With r2SCAN meta-GGA, we obtain for KWSbO6 in Ima2 a formation energy per atom of -2.07 eV atom⁻¹.

Calculations on Hf4NiGa in P4/mcc with r2SCAN meta-GGA yield a formation energy per atom of -0.38 eV atom⁻¹.

Calculations on Y2SiS in R-3m with r2SCAN+rVV10 yield a formation energy per atom of -1.60 eV atom⁻¹.

With r2SCAN+rVV10, we obtain for Hg2CdTe2S in Imm2 a formation energy per atom of -0.31 eV atom⁻¹.

With rev-vdW-DF2, we obtain for CdI2-type hafnium(IV) sulfide a formation energy per atom of -1.64 eV atom⁻¹.

Calculations on thiospinel CuTi2S4 with r2SCAN meta-GGA yield a formation energy per atom of -1.36 eV atom⁻¹.

Calculations on Cu2CdSnTe3S in Cm with HSE06+D3 yield a formation energy per atom of -0.30 eV atom⁻¹.

With r2SCAN meta-GGA, we obtain for Ni3CuN in Pm-3m a formation energy per atom of -0.02 eV atom⁻¹.

With HSE06 hybrid DFT, we obtain for SrLa2Se4 in I-42d a formation energy per atom of -2.29 eV atom⁻¹.

Calculations on Li2VOF4 in Cmcm with r2SCAN+U yield a formation energy per atom of -3.01 eV atom⁻¹.

Calculations on V3Mo2B6 in Cmmm (nonmagnetic calculation) with r2SCAN meta-GGA yield a formation energy per atom of -0.75 eV atom⁻¹.

With r2SCAN meta-GGA, we obtain for Cr3Al in R-3m a formation energy per atom of -0.13 eV atom⁻¹.

Calculations on lanthanum cobaltate (LaCoO3) in C2/c with r2SCANh yield a formation energy per atom of -2.62 eV atom⁻¹. In the lab, LaCoO3 (R-3c) shows a formation enthalpy of -1232 kJ/mol, or -2.554 eV/atom (powder, 298.15 K, acid solution calorimetry).

Calculations on Th2AsON in P3m1 with r2SCAN meta-GGA yield a formation energy per atom of -2.54 eV atom⁻¹.

Calculations on Bi4Si3O12 in I-43d with r2SCAN+rVV10 yield a formation energy per atom of -2.23 eV atom⁻¹.

Calculations on Pt2Te in P63/mmc with r2SCAN meta-GGA yield a formation energy per atom of -0.19 eV atom⁻¹.

Calculations on RbBiO2 in C2/c with r2SCAN meta-GGA yield a formation energy per atom of -1.46 eV atom⁻¹.

Calculations on Pb2HfZrO6 in R3 with r2SCAN meta-GGA yield a formation energy per atom of -2.74 eV atom⁻¹.

With r2SCAN meta-GGA, we obtain for RuBe2 in Fd-3m a formation energy per atom of -0.36 eV atom⁻¹.

With r2SCAN meta-GGA, we obtain for ZrNiSi in Pnma a formation energy per atom of -0.94 eV atom⁻¹.

Calculations on K2NaVOF5 in I4mm with r2SCAN+U yield a formation energy per atom of -3.06 eV atom⁻¹.

Calculations on iron(II) pyroborate (Fe2B2O5) in P-1 with r2SCAN+U yield a formation energy per atom of -2.16 eV atom⁻¹.

Calculations on Ni6SnTe2 in I4mm with r2SCAN meta-GGA yield a formation energy per atom of -0.14 eV atom⁻¹.

With HSE06 hybrid DFT, we obtain for HgZnS2 in R3m a formation energy per atom of -0.58 eV atom⁻¹.

With r2SCAN meta-GGA, we obtain for 8H-carborundum a formation energy per atom of -0.30 eV atom⁻¹. In experiments on SiC (phase not stated), the formation enthalpy is -65.3 kJ/mol (298 K, marked uncertain).

With r2SCAN meta-GGA, we obtain for MgPd8Sn2 in Immm a formation energy per atom of -0.49 eV atom⁻¹.

Calculations on Cd3Te2S in P3m1 with r2SCAN+rVV10 yield a formation energy per atom of -0.56 eV atom⁻¹.

With r2SCAN meta-GGA, we obtain for osmium disilicide (OsSi2) in Cmce a formation energy per atom of -0.48 eV atom⁻¹. Measurements on OsSi2 (Cmce) find a formation enthalpy of -24.6 kcal/mol, or -0.356 eV/atom (298 K).

With r2SCAN meta-GGA, we obtain for Ti2Zn2In in Cmmm a formation energy per atom of -0.24 eV atom⁻¹.

Calculations on V5Cr4Ru in P4/mmm (nonmagnetic calculation) with r2SCAN meta-GGA yield a formation energy per atom of -0.08 eV atom⁻¹.

With r2SCAN meta-GGA, we obtain for Ta4Mn3Os in Pmmm a formation energy per atom of -0.20 eV atom⁻¹.

With r2SCAN+rVV10, we obtain for CrMoTe4 in P-6m2 a formation energy per atom of -0.26 eV atom⁻¹.